Computed values

When Cu2AlGaO4 in P-3m1 is calculated with DFT (PBEsol) (remark: without LO-TO splitting), the highest optical phonon frequency at Γ is 775 cm^-1.
We ran PET-OMat-S (machine-learned potential) on GeNiPdSi in Pm, no. 6 (remark: without LO-TO splitting) and found that its highest optical phonon frequency at Γ is 384 cm^-1.
In the lab, ClRb (Fm-3m) shows a highest zone-centre phonon of 118 cm⁻¹ (film, far-infrared transmission). When ClRb in Pm-3m, no. 221 (+1% biaxial strain in the (111) plane) is calculated with DFT (PBE) (remark: without LO-TO splitting), the highest optical phonon frequency at Γ is 90 cm^-1.
When O8Si3Sn in P3, no. 143 is calculated with DFT (PBE) (remark: without LO-TO splitting), the highest optical phonon frequency at Γ is 1189 cm^-1.
In the lab, AlN (F-43m) shows a highest zone-centre phonon of 646 cm⁻¹ (film, infrared spectroscopic ellipsometry). We ran DFT (PBE) on AlN (-1.6% uniaxial strain along [0001]) (remark: without LO-TO splitting) and found that its highest optical phonon frequency at Γ is 717 cm^-1.
We ran DFT (PBE) on Br2IPbRb in P4/mmm, no. 123 (remark: without LO-TO splitting) and found that its highest optical phonon frequency at Γ is 86 cm^-1.
When layered alpha-AlLiO2 (+1% biaxial strain in the (0001) plane, other dimensions held) is calculated with DFT (PBEsol) (remark: without LO-TO splitting), the highest optical phonon frequency at Γ is 701 cm^-1.
When AsCa4Sb in I4mm, no. 107 is calculated with PBE+D3 (remark: without LO-TO splitting), the highest optical phonon frequency at Γ is 237 cm^-1.
When InLa6Mg in P4/mmm, no. 123 is calculated with PET-OMAD-S (machine-learned potential) (remark: without LO-TO splitting), the highest optical phonon frequency at Γ is 173 cm^-1.
We ran DFT (PBE) on Fe2CoAu in P4/mmm (remark: without LO-TO splitting) and found that its highest optical phonon frequency at Γ is 238 cm^-1.
When half-Heusler BiCoZr (-0.75% uniaxial strain along [110]) is calculated with DFT (LDA) (remark: without LO-TO splitting), the highest optical phonon frequency at Γ is 234 cm^-1.
We ran PBE+D3(BJ) on Hg2IP in P3m1, no. 156 (remark: without LO-TO splitting) and found that its highest optical phonon frequency at Γ is 290 cm^-1.
We ran SevenNet-0 (machine-learned potential) on CoW7 in C2/m, no. 12 (remark: not the ground state; without LO-TO splitting) and found that its highest optical phonon frequency at Γ is 200 cm^-1.
When a freestanding sheet of CaCdCl4 is calculated with DFT (PBE) (remark: without LO-TO splitting), the highest optical phonon frequency at Γ is 268 cm^-1.
We ran DFT (LDA) on SnBiSbS4 in R3m (remark: without LO-TO splitting) and found that its highest optical phonon frequency at Γ is 266 cm^-1.
When MoCo2 in Fd-3m is calculated with MACE-MPA-0 (machine-learned potential) (remark: without LO-TO splitting), the highest optical phonon frequency at Γ is 290 cm^-1.
We ran GFN1-xTB (tight binding) on C3Ge5 in P-43m, no. 215 (+2% uniaxial strain along [001], other dimensions held) (remark: without LO-TO splitting) and found that its highest optical phonon frequency at Γ is 498 cm^-1.
As measured, unstrained TiO2 (rutile, P42/mnm) has a highest zone-centre phonon of 826 cm⁻¹ (single crystal, B2g mode). When TiO2-II in Pbcn (-1.5% uniaxial strain along [001], other dimensions held) is calculated with GFN1-xTB (tight binding) (remark: without LO-TO splitting), the highest optical phonon frequency at Γ is 719 cm^-1.
We ran PET-OMat-S (machine-learned potential) on AgFeHf2O6 in R3 (remark: without LO-TO splitting) and found that its highest optical phonon frequency at Γ is 683 cm^-1.
When Ta2Zr in I4/mmm, no. 139 (+3% uniaxial strain along [001], other dimensions held) is calculated with PET-MAD-S 1.6 (machine-learned potential) (remark: without LO-TO splitting), the highest optical phonon frequency at Γ is 140 cm^-1.
When AlB2-type BaGa2 in P6/mmm is calculated with PET-OMat-S (machine-learned potential) (remark: without LO-TO splitting), the highest optical phonon frequency at Γ is 179 cm^-1.
We ran RPBE on AgAlLi2 in Fm-3m, no. 225 (on the lattice of Li2AgSn) (remark: without LO-TO splitting) and found that its highest optical phonon frequency at Γ is 317 cm^-1.
As measured, SeZn (F-43m) has a highest zone-centre phonon of 205 cm⁻¹ (zinc blende, powder, 300 K, Raman scattering). We ran Stillinger-Weber (force field) on SeZn (remark: without LO-TO splitting) and found that its highest optical phonon frequency at Γ is 338 cm^-1.
We ran CHGNet 0.3.0 (machine-learned potential) on rutile NiF2 in P42/mnm (+2% biaxial strain in the (001) plane) (remark: without LO-TO splitting) and found that its highest optical phonon frequency at Γ is 393 cm^-1.